DFT results

compound; symmetry; system; functional; remark; result; experimental value
L12 Pd3Pt; Pm-3m; -; PET-OMAD-S (machine-learned potential); -; atomic volume 14.6 Å3/atom; -
PtSiS(001) surface; P213; 5.8 Å slab; HSE06@PBE; -; valence band maximum below the vacuum level 6.06 eV; -
Sr2ZrRuO6; I4/m; -; DFT (PBEsol); -; "a 5.636 Å; lattice parameter c 8.075 Å; calculated density 6.003 g/cm^3; mean nearest-neighbour (NN) spacing 2.111 Å; average nearest-neighbor distance around Sr (CN = 12) 2.837 Å"; -
manganese aluminium boride MAB phase; -; Fe on the Mn site, substituted fraction x = 1/10; DFT (PBE); -; substitution energy 0.23 eV; -
IrTiSi2(001) surface; P21/m; 18.1 Å slab; DFT (r2SCAN); -; DOS within ~0.2 eV of EF 0.481 states/eV per atom; -
caesium magnesium chloride(10-10) surface; P63/mmc; 18.7 Å slab; DFT-LDA; -; valence band maximum below the vacuum level 6.28 eV; -
Fe; Fm-3m; -; EAM (force field); -; atomic volume 12.2 Å3/atom; volume = 11.58 Å³/atom (diffraction)
ZrTiS4; P21212; -; DFT-LDA; doubtful: it includes the strain energy of another functional's geometry; ΔHf -1.45 eV per atom; -
BiSbSeTe2; R3m; 2D sheet, 3L; PBEsol+D3(BJ); doubtful; EA 4.59 eV; -
iron monoboride(001) surface; Pnma; 5.9 Å slab; DFT-LDA; doubtful; "DOS within ~0.2 eV of EF 0.649 states/eV per atom; spin polarisation near the Fermi level -42.96 %"; -
NbWSe4; Cm; sheet, 3 layers; DFT-LDA; -; electron work function 5.72 eV; -
antiperovskite PbCa3O; -; -; DFT (PBEsol); doubtful; "polycrystalline P-wave velocity 4.752 km s⁻¹; polycrystalline transverse sound velocity 2.926 km s⁻¹; Debye temperature from elastic constants 342.0 K"; -
Ga4In2SeS5; -; Cd on the Ga site (site 1 of 4) in a sheet, substituted fraction x = 1/12; DFT (PBE); doubtful; valence band maximum below the vacuum level 5.96 eV; -
Bi2Sb2SSe5; Pm; -; PBE+D3; doubtful: the gap is so narrow that the bands may be inverted; harmonic average of the effective mass of holes over crystal directions 0.278 m_e; -
NbZr3N4; I4/mmm; neutral Zr vacancy (site 3 of 3), relative to the pure elements, supercell of 32 atoms; DFT (PBE); doubtful; E_form 2.81 eV; -
Zn6S4SeTe; P3m1; neutral Zn vacancy (site 3 of 6), 36-atom cell, from the pure elements; PET-OMat-S+D3(BJ) (machine-learned potential); -; E_form 2.72 eV; -